First-principles data

At the r2SCAN level, hafnium oxide (P4_2/mnm) (on the lattice of VO2) shows a lowest optical phonon at the zone centre (negative if imaginary) of -283.5 cm⁻¹.
At the PET-OMAD-S (machine-learned potential) level, Sn2GeSeTe2 (P-3m1) shows a formation energy of -0.3 eV/atom.
According to r²SCAN+SOC, VRuN (I-4m2) has a density of states within about 0.2 eV of the Fermi level of 0.789 states/eV per atom.
At the vdW-DF-C09 level, Na2SbNbO6 (R-3) shows a hole mass (harmonic mean over directions) of 3.323 m_e.
At the r2SCAN level, Nb4CN3 (P3m1) (P3m1 order with 12% unlike pairs) shows a density of states within about 0.4 eV of the Fermi level of 0.396 states/eV per atom and an energy relative to the P-6m2 order of -25.02 meV/atom.
According to PBE, MAX-phase Nb2CGa has a volume of 15 Å³/atom.
At the PBE+D3(BJ) level, Sb2S3 (C2/m) (at 2 GPa) shows a hole mass (harmonic mean over directions) of 0.492 m_e.
At the PBE+D3(BJ) level, In2SbBi (P4mm) (+1.2% biaxial strain in the (110) plane) shows a mean in-plane stress, positive in tension of 0.789 GPa.
According to r2SCAN, calcium cadmium arsenide (CaCd2As2) (P-3m1) has a lowest optical phonon at the zone centre (negative if imaginary) of 65.29 cm⁻¹.
According to LDA, TiSi5N8 (F-43m) has a theoretical smallest direct gap of 3.134 eV.
At the PBEsol level, hafnium chromium nitride (Hf2Cr3N5) (I4/mmm) (remark: not the ground state) shows a density of 9.730 g/cm³, a mean distance to the nearest neighbour of 2.035 Å, a lattice constant a of 3.064 Å, a lattice constant c of 21.20 Å and a mean distance from the Cr site to its 6 nearest neighbours of 2.127 Å.
At the SevenNet-l3i5 (machine-learned potential) level, magnesium tin oxide (Mg3Sn2O5) (I4/mmm) (remark: doubtful: it relaxed to a cell whose proportions differ from the given one's by over 8%) shows a lowest optical phonon at the zone centre (negative if imaginary) of -156.4 cm⁻¹.
According to PBEsol, bismuth oxyselenide (I4/mmm) (+1.5% uniaxial strain along [001], other dimensions held) (remark: without LO-TO splitting) has a highest zone-center phonon of 437 cm-1.
According to WC, CuIrSbAs (P3m1) has a density of states within about 0.2 eV of the Fermi level of 0.631 states/eV per atom and a mean Fermi velocity of 5.260 10⁵ m/s.
According to PBEsol, ordered Sc0.5Ga0.5N (I4_1/amd) has a hole mass (harmonic mean over directions) of 0.501 m_e.
At the PBE+D3(BJ) level, sulfur (C2/m) shows a density of states within about 0.2 eV of the Fermi level of 0.191 states/eV per atom, a mean Fermi velocity of 6.003 10⁵ m/s and an energy relative to the P3221 structure of 370.2 meV/atom.
At the PET-OMat-S+D3(BJ) (machine-learned potential) level, AsTaCl8 (P2) shows a volume of 27 Å³/atom.
According to PBE, the Ti-Al compound Ti3Al4 (C2/m) has a density of states within about 0.2 eV of the Fermi level of 0.732 states/eV per atom.
At the PBE+D3 level, sodium cadmium bromide (Na6CdBr8) (Fm-3m) (remark: doubtful) shows a hole mass (harmonic mean over directions) of 1.849 m_e.
According to PBEsol, zirconium titanium palladium silicide (Zr2TiPdSi4) (Pm) (-1.2% biaxial strain in the (010) plane) has a theoretical band gap of 0.0 eV.
At the PBE+U level, MnTiCaSrO6 (Pmmm) (+1.5% biaxial strain in the (001) plane) shows a theoretical band gap of 0.0 eV.
At the WC level, the Co-Pt compound CoPt (R-3m) (at 4 GPa) (remark: doubtful: it includes the strain energy of another functional's geometry) shows an enthalpy relative to the P-6m2 structure of -3.04 meV/atom.
According to PBE, ceria (CeO2) has a lowest optical phonon at the zone centre (negative if imaginary) of 256.4 cm⁻¹, a mean electronic relative permittivity of 7.957, a long-wavelength refractive index (mean over directions) of 2.821 and a birefringence (extraordinary less ordinary index) of 0.000. When CeO2 (Fm-3m) is measured, the electronic permittivity is 5.31 (single crystal, transmissivity and reflectivity) and the refractive index is 2.2 (cubic, at 5000 nm).
According to MACE-MPA-0 (machine-learned potential), copper tin arsenide (Cu4SnAs10) (R3m) has an elastic constant C44 of 13.93 GPa.